## PdCuPSeS in Cmc2_1, in the PdCuAsSeS lattice
DFT-r2SCAN results
density of states within about 0.2 eV of the Fermi level: 0.279 states/eV per atom

## BaAl2Ti2O8 in P-3
DFT-PBEsol results
lowest optical phonon at the zone centre (negative if imaginary): 82.87 cm⁻¹
mean electronic relative permittivity: 3.098
long-wavelength refractive index (mean over directions): 1.760
birefringence (extraordinary less ordinary index): 0.006

## NbVIr10 in C2/m
DFT-r2SCAN results
mean distance from the V site to its 12 nearest neighbours: 2.700 Å

## BiPOS2 in P4/nmm
MACE-MPA-0+D3(BJ) (machine-learned potential) results
volume: 18.0 Å³ per atom

## RhNi5Cu4 in P4/mmm
PBEsol+DMFT results
largest lasting moment of a d shell in the paramagnet: 0.310 μB
largest instantaneous moment of a d shell: 1.247 μB
mass enhancement of the quasiparticles: 1.859

## tetragonal CrB in I41/amd, at 15 GPa
DFT-r2SCAN results
theoretical band gap: 0.00 eV
measured: CrB (orthorhombic, Bf type, Cmcm) at ambient pressure: band gap 0 eV (metallic, no gap)

## Bi3SbSeTe5 in Pm, +1% (001) biaxial strain
HSE06+D3 results
longest distance from Sb to its first shell of neighbours: 3.185 Å
strain normal to the (001) plane: -1.119 %

## K6Fe2O5 in Cm, +0.8% uniaxial strain parallel to [001]
DFT-HSE06 results
lattice constant c: 6.753 Å
density: 2.665 g/cm³

## PtNi3Si2 in P-6m2
SevenNet-0 (machine-learned potential) results
volume: 12.1 Å³ per atom

## BaGe3O4 in P-62c
TASK results
theoretical band gap: 3.32 eV

## V4MnRu in P4/mmm, +4.5% shear deformation between [100] and [001]
DFT-r2SCAN results
mean distance to the nearest neighbour: 2.495 Å
shortest distance from Ru to its first shell of neighbours: 2.544 Å
longest distance from Ru to its first shell of neighbours: 2.605 Å

## W2TiMoS8 in Pmm2
rev-vdW-DF2 results
theoretical band gap: 0.00 eV

## La2Sb in I4/mmm, +3.6% (001) biaxial strain
DFT-r2SCAN results
volume: 34.6 Å³ per atom
measured: unstrained La2Sb (I4/mmm): volume 32.32 Å³/atom (diffraction)

## Cs4Ca2Cl4IBr3 in Amm2, +0.5% uniaxial strain parallel to [010]
DFT-PBEsol results
electron effective mass: 0.36 electron masses

## Zr4NiGa in P4/mcc, at 12 GPa
DFT-PBEsol results
density of states within about 0.4 eV of the Fermi level: 1.093 states/eV per atom

## Ti3Ru2In3 in P-62m
DFT-r2SCAN results
formation energy: -0.41 eV per atom

## Cd3Mg3S2Te4 in P3m1
PET-OMat-S (machine-learned potential) results
lowest optical phonon at the zone centre (negative if imaginary): 21.12 cm⁻¹

## V4WIr5 in P4/mmm
MACE-MPA-0 (machine-learned potential) results
volume: 14.1 Å³ per atom

## TiMnCo4 in F-43m
RPA@PBEsol results
remark: doubtful: it includes the strain energy of another functional's geometry
formation energy: -0.19 eV per atom

## bismuth telluride in P-3m1
GLLB-SC results
electron effective mass: 0.14 electron masses
measured: Bi2Te3 (tetradymite, R-3m): electron mass 0.58 m_e (density-of-states)

## USbBi in P4/nmm
DFT (LDA) results
magnetic moment: 0.00 μB per atom

## Mg2AuInS4 in I-42m
DFT-r2SCAN results
formation energy: -1.03 eV per atom

## Zn2CrS4 in Aem2
PET-OMat-S (machine-learned potential) results
remark: doubtful: it includes the strain energy of another functional's geometry
energy relative to the I-42m order: 110.2 meV/atom

## BaHfSe3 in Amm2
DFT-HSE06 results
theoretical smallest direct gap: 1.361 eV
median energy of the optical transitions: 4.170 eV